How well do first-principles methods describe CuC10N3H9Cl2 (C2)?

Volume. Calculations give 10.69 Å³/atom with r²SCAN+rVV10. Experiment gives 11.39 Å³/atom (293 K, diffraction).